| compound | symmetry | case | observed | method | remark | B0 [GPa] |
|---|---|---|---|---|---|---|
| alpha-B6O | - | - | bulk modulus = 223 GPa (ceramic, 298 K, with <1% boron, extrapolated to zero porosity) | PBE0 | - | 242 |
| scheelite-type BaMoO4 | I41/a | - | bulk modulus = 56 GPa (scheelite, high-pressure synchrotron powder X-ray diffraction) | LAK, under hydrostatic pressure | - | 67 |
| C15 TaV2 | Fd-3m, no. 227 | - | bulk modulus = 194 GPa (C15, 298 K) | r2SCAN0 | - | 202 |
| hexagonal ZnS | - | - | bulk modulus = 76 GPa (single crystal) | vdW-DF-cx | - | 76 |
| half-Heusler HfCoSb | F-43m | - | - | AM05 | - | 157 |
| calcite CaCO3 | R-3c | - | bulk modulus = 74.68 GPa (calcite, 298 K, adiabatic, Hill average of single-crystal stiffnesses, ultrasonic pulse) | SCAN | - | 85 |
| alpha-BeH2 | Ibam | - | - | rev-vdW-DF2 | - | 26 |
| scheelite-type BaWO4 | I41/a | - | bulk modulus = 52 GPa (scheelite, 300 K, powder x-ray diffraction under pressure) | revPBE, under hydrostatic pressure | - | 48 |
| spinel MnFe2O4 | - | - | bulk modulus = 185 GPa (spinel) | revPBE | - | 142 |
| MnSiO3 | P21/c | - | bulk modulus = 102 GPa (clinopyroxene P21/c) | PBEsol, Reuss's bound, as under hydrostatic pressure | - | 67 |
| Ca3Fe2Si3O12 | Ia-3d | - | bulk modulus = 158.8 GPa (andradite, 298 K) | r2SCAN+U, Reuss's bound at 300 K | - | 148 |
| orthorhombic CuSe3Br | Pmna, no. 53 | - | - | OFR2, Reuss's bound, as under hydrostatic pressure | - | 15 |
| B3 AlAs | - | - | bulk modulus = 77 GPa (zincblende) | BLYP | - | 60 |
| zircon-type BiVO4 | - | - | BiVO4 (C2/c): bulk modulus = 150 GPa | r2SCANh | - | 128 |
| rhodochrosite (MnCO3) | R-3c | - | bulk modulus = 114 GPa (rhodochrosite, 300 K) | r2SCAN+rVV10 | - | 115 |
| skutterudite LaRu4P12 | - | - | bulk modulus = 172 GPa (filled skutterudite) | vdW-DF-cx | - | 174 |
| rutile GeO2 | P42/mnm | - | bulk modulus = 250 GPa (rutile type) | r2SCANh | - | 265 |
| Mg2Si | Fm-3m | on the r2SCAN structure | bulk modulus = 57 GPa | AFQMC, under hydrostatic pressure | in a supercell of 12 atoms, carried to the infinite crystal by the RPA | 57 |
| filled skutterudite CeFe4P12 | - | - | bulk modulus = 162 GPa (filled skutterudite, high-pressure X-ray diffraction) | optB86b-vdW | - | 164 |
| rhombohedral BiFeO3 | R3c, no. 161 | - | bulk modulus = 100 GPa (powder, synchrotron XRD in a diamond anvil cell at room temperature) | PBE+D3, Reuss's bound, as under hydrostatic pressure | - | 103 |
| orthorhombic CeNiC2 | Amm2, no. 38 | - | - | vdW-DF-cx | - | 167 |
| hexagonal close-packed Os | - | - | bulk modulus = 372.65 GPa (298 K) | r2SCAN+D3 | - | 441 |
| cubic BaF2 | - | - | bulk modulus = 57 GPa (cubic, 293 K, polycrystal average from single-crystal data) | B3LYP | - | 55 |
| 1T-VSe2 | - | - | bulk modulus = 46.5 GPa (1T trigonal, 300 K, high-pressure powder x-ray diffraction) | optB88-vdW, Reuss's bound, as under hydrostatic pressure | - | 33 |